When CuReF6 (Cc) is calculated with DFT-r2SCAN, the volume is 12.5 Å³ per atom.
We ran r2SCAN+rVV10 on C10H6O2S2 (P21/c) and found that its volume is 11.1 Å³ per atom. Experiment gives it a volume of 11.78 Å³/atom (173 K, diffraction).
We ran DFT-r2SCAN on BaRhRuO6 (P312) and found that its volume is 14.8 Å³ per atom.
When CaV2O4 (Fddd) is calculated with r2SCAN+U, the volume is 12.0 Å³ per atom. Experiment gives CaV2O4 (Pnma) a volume of 10.54 Å³/atom (diffraction).
We ran DFT-r2SCAN on HfIr2Pd (P4/mmm) and found that its volume is 15.4 Å³ per atom.
We ran DFT-r2SCAN on Ca4In5Sn2 (P2/m) and found that its volume is 27.3 Å³ per atom.
When CaLaPd8B2 (P6/mmm) is calculated with DFT-r2SCAN, the volume is 16.2 Å³ per atom.
When Mo2CoPt (Pmm2) is calculated with DFT-r2SCAN, the volume is 14.2 Å³ per atom.